MgZnSe2 (Cm), -1.2% [001] uniaxial strain by GLLB-SC -> calculated band gap 3.27 eV
Pd6GeBi (R-3m), biaxially strained by +3% in the (0001) plane, cell otherwise fixed by DFT-r2SCAN -> calculated band gap 0.00 eV
HfZrSnSe6 (P3m1), on the lattice of HfZrTiSe6 by rSCAN -> calculated band gap 0.25 eV
Ga4P3As (P-4m2), under biaxial strain of -0.8% in the (001) plane by DFT (LDA) -> calculated band gap 1.15 eV; vs expt.: GaP0.75As0.25 (alloy, F-43m): band gap 2.12 eV (300 K, indirect, single-crystal epitaxial film, optical measurement)
YCd4SbO4 (P4/mmm) by DFT-HSE06 -> calculated band gap 0.58 eV
Mo2SeTe3 (P3m1), under biaxial strain of -0.75% in the (0001) plane by HSE06@PBE -> calculated band gap 0.88 eV
NaCa2LaTi4O12 (P-42m), biaxially strained by +1.6% in the (100) plane, cell otherwise fixed by HSE06+D3(BJ)-ATM -> calculated band gap 3.27 eV
Rb2AgInCl6 double perovskite (Fm-3m) by PBE0@PBE -> calculated band gap 3.13 eV
HfSiC2 (P3m1), P3m1 atomic arrangement with 38% mixed pairs by HSE06@PBE -> calculated band gap 1.43 eV
FeNi2 (I4/mmm) by AM05 -> calculated band gap 0.00 eV
antifluorite magnesium germanide (Fm-3m) by LAK -> calculated band gap 0.72 eV; vs expt.: band gap 0.54 eV (polycrystal)
AlGa3P3As (Cm) by HSE06+D4 -> calculated band gap 2.12 eV